Calculated properties

crystal & space group & functional & result & measured \\
\hline
Ba3P4O13 & P1 & HSE06 & calculated direct gap E$_{g}$^dir 7.14 eV; bandgap calculated with spin–orbit coupling (SOC) 7.14 eV & - \\
VMn$_{2}$Co & Fm$\bar{3}$m & r2SCAN & compression modulus 145 GPa & - \\
Cs2TlBiO4 & I-4 & r2SCAN shifted to the HSE06 gap & real part of the refractive index at 589 nm with the electric field perpendicular to c 3.13; RI at 589 nm (along c) 2.90 & - \\
NbRh$_{2}$Pt$_{6}$ & P4$_{2}$/mnm & r2SCAN & mean interband ε″ (800–2500 nm) 63 & - \\
La2GaSi3 & Imm2 & r2SCAN & (ρλ)_max (worst transport axis) 22.3 ×10⁻¹⁶ Ω m² & - \\
Sr$_{2}$Cr$_{3}$As$_{2}$O$_{2}$ & I4/mmm & r2SCAN & maximum spin moment within an atomic sphere 3.13 μ_B & ordered moment 2.68 μB (for Cr, neutron powder diffraction) \\
TiTaSi2As2 & P4mm & r2SCAN & compression modulus 152 GPa & - \\
La$_{2}$Ni$_{5}$Zn$_{5}$ & Pmmm & r2SCAN & n(La 5d) per atom summed over filled states 2.7; E$_{F}$-referenced center of mass of the occupied La 5d partial DOS -2.56 eV; n(La 4f) per atom summed over filled states 0.2; E$_{F}$-referenced center of mass of the occupied La 4f partial DOS -1.83 eV; n(Ni 3d) per atom summed over filled states 9.0; E$_{F}$-referenced center of mass of the occupied Ni 3d partial DOS -1.72 eV & - \\